First-principles data

With GW (G0W0 from PBEsol), we obtain for WSTe (R3m) (at 2 GPa) a calculated minimum direct band gap of 1.706 eV.

With PBEsol, we obtain for PtCoFe2 (Pmmm) a ΔEf of -0.06 eV atom⁻¹.

As measured, unstrained SiC (8-layer polytype, P63mc) has a volume of 10.34 Å³/atom (diffraction). With PBE, we obtain for 8H-silicon carbide ([1-100] axis strained uniaxially by +0.8%) a volume per atom of 10.6 Å³ per atom.

As measured, FeCO3 (R-3c) has a volume of 9.75 Å³/atom (diffraction). With PBEsol, we obtain for siderite (iron carbonate) (R-3c) (↑↓↑↓ spin stacking of (0001) planes) a volume per atom of 9.4 Å³ per atom.

With PBE, we obtain for ordered MgSe0.25Te0.75 (P3m1) a directionally averaged hole effective mass (harmonic mean) of 0.515 m_e.

Measurements on unstrained GaP0.5As0.5 (alloy, F-43m) find a band gap of 2.05 eV. Calculations on ordered GaP0.5As0.5 (R3m) (using the In2PAs cell parameters) with PBE+SOC yield a calculated band-gap energy of 0.00 eV.

With rev-vdW-DF2, we obtain for ZrMoSe3Te (P3m1) (-1.6% biaxial strain in the (0001) plane) a near-Fermi-level density of states (DOS, window half-width ≈ 0.2 eV) of 0.614 states/eV per atom, a strain energy per atom of 4.542 meV/atom and an average in-plane stress (σxx + σyy)/2 (tensile > 0) of -1.803 GPa.

With PBE+D3(BJ), we obtain for NbIr2BiS8 (Pmn21) (+2% (001) biaxial strain) a volume per atom of 20.2 Å³ per atom.

With PBEsol, we obtain for Mo2WReO12 (I4mm) ([001] axis strained uniaxially by -1.2%) a calculated band-gap energy of 0.00 eV.

Calculations on Lu3InN4 (I4/mmm) with PET-OMAD-S (machine-learned potential) yield a compression modulus of 124 GPa.

Calculations on ordered Hf0.25Zr0.5Ti0.25N (Pmm2) (Pmm2 ordered phase, 46% dissimilar pairs) with PW91 yield a near-Fermi-level density of states (DOS, window half-width ≈ 0.4 eV) of 0.299 states/eV per atom.

With HSE06@PBE, we obtain for GaBP2 (R3m) ([0001] axis strained by +1%, remaining dimensions unchanged) a calculated band-gap energy of 1.05 eV.

Calculations on a free-standing 2D crystal of TaBiSe4 (uniaxial strain of -1% in the sheet plane, transverse to the shortest primitive vector) with PBEsol yield a workfunction of 5.64 eV.

With MACE-MPA-0 (machine-learned potential), we obtain for Li7AuO4 (R-3m) a ΔEf of -1.46 eV atom⁻¹.

With LDA, we obtain for ordered Mg0.5Zn0.5O (P-3m1) an average electron effective mass of 0.29 m_e.

With MACE-MPA-0 (machine-learned potential), we obtain for CdPbTe2 (C2/m) a compression modulus of 39 GPa.

Calculations on Ti2Sr2P2OF2 (I4/mmm) with PBEsol yield a ΔEf of -2.48 eV atom⁻¹.

With PBE+U, we obtain for CrNb2O6 (P42/mnm) a total magnetic moment per atom of 0.44 μB/atom.

Calculations on Al3P2As (P3m1) with WC yield a calculated minimum direct band gap of 2.343 eV.

Calculations on WReSe2Te2 (P-6m2) with r2SCAN+rVV10 (remark: doubtful: it includes the strain energy of another functional's geometry) yield a ΔEf of -0.10 eV atom⁻¹.

With r²SCAN, we obtain for alpha-chromia an average electron effective mass of 2.52 m_e.

Calculations on TaBiBa2S6 (R-3) with PET-OMat-S (machine-learned potential) yield a volume per atom of 26.7 Å³ per atom.

Calculations on A15 V3Ge (Pm-3n) with PBE yield a near-Fermi-level density of states (DOS, window half-width ≈ 0.2 eV) of 1.491 states/eV per atom.

In the lab, LiNi0.5Mn1.5O4 (P4332) shows an ordered moment of 2.8 μB (for Mn, at 5 K, by neutron diffraction, on a powder). Calculations on Mn3NiLi2O8 (R-3m) (+0.5% (0001) biaxial strain) with LDA+U (remark: not the ground state) yield a maximum local spin moment of 3.089 Bohr magnetons.

With PBE, we obtain for GeC4Si3 (P3m1) (at 20 GPa) a directionally averaged hole effective mass (harmonic mean) of 0.657 m_e.

Calculations on cubic strontium fluoride (Fm-3m) (+0.5% (110) biaxial strain) with HSEsol yield a calculated band-gap energy of 8.95 eV.

With PBEsol, we obtain for KNaAl2Te4 (I422) an average electron effective mass of 0.30 m_e.

Calculations on MnZn2Si (Fm-3m) (at 12 GPa) with PBE yield a spin polarisation in the vicinity of the Fermi level of -38.64 % and a maximum local spin moment of 3.117 Bohr magnetons.

Calculations on a sheet of VS2 (on the lattice of NbS2) with PBEsol yield a nearest-neighbor distance averaged over all atoms of 2.387 angstrom, a height difference Δz between the highest and lowest atoms of 2.872 angstrom and an avg. NN distance at the V site (6 neighbors) of 2.387 angstrom.

Calculations on BiSb3Te6 (Pm) (-1% uniaxial strain along [010]) with PBE+D3(BJ) yield a volume per atom of 31.9 Å³ per atom.

Calculations on Zn2SSe (P3m1) (+2% uniaxial strain along [11-20], other dimensions held) with HSE06@PBE yield a calculated minimum direct band gap of 2.283 eV.

Calculations on Si2GeO6 (C2) (-3% (001) biaxial strain) with PBE yield a calculated minimum direct band gap of 4.735 eV.